HSE06 predicts that Li4UO5 (space group I4/m, no. 87) has a theoretical smallest direct band-gap energy E_g,dir of 4.20 eV and a density of 5.80 g cm⁻³.
r2SCAN predicts that ordered Ta0.5Nb0.5B2 (space group Immm, no. 71) (wavelength: 633, thickness: 10) has a CIE 1976 a,b chroma of 3, an integrated solar absorptance A_sol of an optically flat surface of 23 %, a VLT of a 10 nm film of 22 % and a width of the photon-energy interval showing hyperbolic behaviour of 0.00 eV.
HSE06 predicts that CdZnSi2As4 (space group I-4) has a theoretical E_g of 1.8 eV.
r2SCAN predicts that YIrC (space group P42/mmc) has a cell volume per atom of 17 A^3/atom.
r2SCAN+rVV10 predicts that NbReO6 (space group P1, no. 1) has a formation energy of -2.2 eV per atom.
r2SCAN predicts that YZr2S4 (space group C2/m) has a spectral width of the transparent region above the lowest plasmon frequency of 0.00 eV, a width of the photon-energy interval showing hyperbolic behaviour of 0.76 eV, a CIE 1976 a,b chroma of 29, a L* colour parameter of 64, a color coordinate a* of 7 and a b* (yellowness/blueness) of 28.
HSE06 predicts that ordered Rb0.5K0.5O (space group P-62m, no. 189) has a net magnetization of 0.0 μ_B/atom.
r2SCAN+rVV10 predicts that Al(N3)Cl2 (space group C2/m, no. 12) has a lowest optical phonon frequency of 87 cm⁻¹, a top of the phonon spectrum at Γ with the LO–TO correction applied of 2285 cm⁻¹, a total width Δω of the hyperbolic spectral ranges of 310 cm⁻¹ and a lowest polar transverse optical phonon frequency ω_TO of 147 cm⁻¹.
r2SCAN gives RbHf2(PO4)3 (space group R-3c, no. 167) a cell volume per atom of 15 A^3/atom.
HSE06 gives BIBO (bismuth triborate) a theoretical smallest direct band-gap energy E_g,dir of 5.85 eV and a theoretical band gap including spin-orbit coupling of 4.92 eV. As measured, BiB3O6 (C2) has a band gap of 4.55 eV (single crystal).
r2SCAN predicts that Li4P (space group R-3m, no. 166) has a density of 1.39 g cm⁻³, a cohesive energy per atom of 2.43 eV per atom and a density of states at the Fermi level of 0.227 per eV per atom.
r2SCAN predicts that K6PdTe2 (space group P-62m) has a cell volume per atom of 39 A^3/atom.
an optimally tuned hybrid (PBE-based) gives RuBi4I2 (space group I4/m, no. 87) a tuned SR EXX fraction of 6.2 % and a mean-square spread of the Wannier orbital chosen for optimal tuning of 4.30 Å².
r2SCAN gives Mg2TiSiO6 (space group R3) a density of 3.87 g cm⁻³, an energy relative to competing phases of 85 meV per atom and a cohesive energy per atom of 6.05 eV per atom.
r2SCAN predicts that MgHfF6 (space group R-3, no. 148) has an electronic contribution to the dielectric constant of 1.97, a lowest zone-centre optical mode frequency of 57 cm⁻¹ and a top of the phonon spectrum at Γ with the LO–TO correction applied of 659 cm⁻¹.
HSE06+D3 gives (HF)3(NF3) (space group P1, no. 1) a net magnetization of 0.0 μ_B/atom.
HSE06 gives SrTiN2 (space group P4/nmm) a cell volume per atom of 14 A^3/atom.
r2SCAN+rVV10 predicts that lithium indium diselenide (space group R-3m, no. 166) has a lowest optical phonon frequency of 85 cm⁻¹ and a top of the phonon spectrum at Γ with the LO–TO correction applied of 332 cm⁻¹.
r2SCAN+rVV10 predicts that HgGa2Se4 (space group I-42m) has an energy relative to competing phases of 14 meV per atom.
r2SCAN gives potassium tetrafluoropalladate(II) (space group C2/m, no. 12) a theoretical Kane energy at the minimum direct band gap of 0.00 eV.
HSE06, on the structure from r2SCAN+rVV10, of the electrons alone, at long wavelengths predicts that LiBeF3 (space group P-421c) has a refractive index from the HSE06 hybrid functional of 1.257 and a HSE06 birefringence of 0.015. Experimentally, LiBeF3 (phase not stated) has a refractive index of 1.35.
r2SCAN, of the electrons alone gives ordered TlBiTe0.5Se1.5 (space group R3m, no. 160) a refractive index (RI) of 4.150 and a birefringence Δn of 0.218.
PBE0 predicts that Ac2Zr3O9 (space group Pmma, no. 51) has a theoretical E_g of 5.9 eV.
HSE06 gives Li2Mg2O3 (space group R-3m, no. 166) a formation energy of -2.4 eV per atom.
GW (G0W0 from r2SCAN) predicts that lanthanum nitride (space group R3m, no. 160) has a theoretical E_g of 1.6 eV.
HSE06 predicts that K6CdO4 (space group P6_3mc, no. 186) has a theoretical E_g of 3.0 eV.
r2SCAN gives Cs6TlPb8 (space group R-3, no. 148) a net magnetization of 0.0 μ_B/atom.
r2SCAN+U gives Ni2InSbO6 (space group R3, no. 146) a largest local moment of 1.71 μB, a J_s of 0.00 T and a min(E_non-FM) − E_FM of -2.3 meV per magnetic atom. As measured, Ni2InSbO6 (R3) has an ordered moment of 1.89 μB (trigonal corundum-related Ni3TeO6 type, for Ni, 1.7 K, neutron powder diffraction).
r2SCAN gives Na2Ba4O4(O2) (space group R3m) a net magnetization of 0.0 μ_B/atom.
HSE06 predicts that Ag3Hg2Ga3Se8 (space group P2, no. 3) has a theoretical E_g of 1.5 eV.
LDA predicts that Ba2Rh3Ir2B4 (space group Fmmm, no. 69) has an inverse absorption coefficient α⁻¹ at 30.4 nm from time-dependent density functional theory of 19.2 nm, an inverse absorption coefficient α⁻¹ at 58.4 nm from time-dependent density functional theory of 5.3 nm, a TD-DFT reflectivity R at λ = 30.4 nm of 1.23 % and a TD-DFT reflectivity R at λ = 58.4 nm of 19.1 %.
r2SCAN, from the optical spectrum predicts that Sr14C38P7 (space group P-3, no. 147) (wavelength: 633, thickness: 10) has a free-carrier plasma frequency ω_p of 3.48 eV.